{"compound": "NiSr2H4", "space_group": "P-3m1, #164", "method": "r2SCAN", "atomic volume [Å³ per atom]": 14}
{"compound": "NbFeLi3O5", "space_group": "C2/c, #15", "method": "r2SCAN+U", "atomic volume [Å³ per atom]": 9}
{"compound": "Al8Mn4Sc", "space_group": "I4/mmm, #139", "method": "r2SCAN", "atomic volume [Å³ per atom]": 16, "lab value": "volume = 14.99 Å³/atom (diffraction)"}
{"compound": "FeMnCu3S4", "space_group": "I-42m, #121", "method": "r2SCAN", "atomic volume [Å³ per atom]": 17}
{"compound": "SrTlI3", "space_group": "Pnma, #62", "method": "r2SCAN+rVV10", "atomic volume [Å³ per atom]": 43}
{"compound": "RbGeH3", "space_group": "R3m", "method": "r2SCAN+rVV10", "atomic volume [Å³ per atom]": 17}
{"compound": "SiB2O5", "space_group": "Fdd2, #43", "system": "treated as non-magnetic", "method": "PBE", "atomic volume [Å³ per atom]": 25}
{"compound": "TaCr2", "space_group": "P63/mmc", "method": "PBE", "atomic volume [Å³ per atom]": 14, "lab value": "volume = 14.11 Å³/atom (diffraction)"}
{"compound": "NiSrBaPoO6", "space_group": "I-4, #82", "method": "r2SCAN+U", "atomic volume [Å³ per atom]": 14}
{"compound": "BiSr2", "space_group": "I4/mmm, #139", "method": "r2SCAN+rVV10", "atomic volume [Å³ per atom]": 39, "lab value": "volume = 36.98 Å³/atom (diffraction)"}
{"compound": "IrLiAs", "space_group": "P4/nmm, #129", "method": "r2SCAN", "atomic volume [Å³ per atom]": 16}
{"compound": "Li2AuBi", "space_group": "F-43m", "method": "r2SCAN+rVV10", "atomic volume [Å³ per atom]": 19, "lab value": "volume = 18.38 Å³/atom (diffraction)"}
{"compound": "PtF4 (platinum tetrafluoride)", "space_group": "C2/c, #15", "system": "treated as non-magnetic", "method": "r2SCAN+rVV10", "atomic volume [Å³ per atom]": 14, "lab value": "PtF4 (Fdd2): volume = 12.71 Å³/atom (293 K, diffraction)"}
{"compound": "ScNi2Ga", "space_group": "Fm-3m", "method": "PBE", "atomic volume [Å³ per atom]": 14, "lab value": "volume = 13.67 Å³/atom (diffraction)"}
{"compound": "V2CuNa2F14", "space_group": "P2_1/c, #14", "method": "r2SCAN+U+rVV10", "atomic volume [Å³ per atom]": 15}
{"compound": "Cs2Rh2Sn3O10", "space_group": "C2/m", "method": "r2SCAN", "atomic volume [Å³ per atom]": 14}
{"compound": "NiLiF4", "space_group": "P2_1/c, #14", "method": "r2SCAN", "atomic volume [Å³ per atom]": 10}
{"compound": "Cu2Li2O3", "space_group": "Immm, #71", "method": "r2SCAN", "atomic volume [Å³ per atom]": 11}
{"compound": "Ga2MnI8", "space_group": "C2/m, #12", "method": "r2SCAN+U+rVV10", "atomic volume [Å³ per atom]": 39}
{"compound": "Sr3NiScO6", "space_group": "R-3c", "method": "r2SCAN", "atomic volume [Å³ per atom]": 13}
{"compound": "RaIBr", "space_group": "Pnma, #62", "method": "r2SCAN+rVV10", "atomic volume [Å³ per atom]": 39}
{"compound": "ReCl4", "space_group": "Pm-3m", "method": "r2SCAN", "atomic volume [Å³ per atom]": 21}
{"compound": "Fe2MnCoO6", "space_group": "R3, #146", "method": "r2SCAN+U", "atomic volume [Å³ per atom]": 10}
{"compound": "VFe3Li4O8", "space_group": "P1, #1", "method": "r2SCAN+U", "atomic volume [Å³ per atom]": 11}
{"compound": "FeMgK2H6", "space_group": "Fm-3m, #225", "method": "r2SCAN", "atomic volume [Å³ per atom]": 11}
{"compound": "SnFeF6", "space_group": "R-3, #148", "method": "PBE", "atomic volume [Å³ per atom]": 15, "lab value": "volume = 14.09 Å³/atom (diffraction)"}
{"compound": "NiC4N3", "space_group": "Fmmm, #69", "method": "r2SCAN+rVV10", "atomic volume [Å³ per atom]": 13}
{"compound": "CrAlTlF7", "space_group": "Pc, #7", "method": "r2SCAN+rVV10", "atomic volume [Å³ per atom]": 13}
{"compound": "GaCuPd4As", "space_group": "P4/mmm, #123", "method": "r2SCAN", "atomic volume [Å³ per atom]": 15}
{"compound": "C15 CaNi2", "space_group": "Fd-3m", "method": "PBE", "atomic volume [Å³ per atom]": 16}
{"compound": "BiPbIr2Zr2", "space_group": "P-4m2, #115", "method": "r2SCAN", "atomic volume [Å³ per atom]": 22}
{"compound": "Ni3La7", "space_group": "P6_3mc, #186", "method": "PBE", "atomic volume [Å³ per atom]": 29, "lab value": "volume = 28.83 Å³/atom (diffraction)"}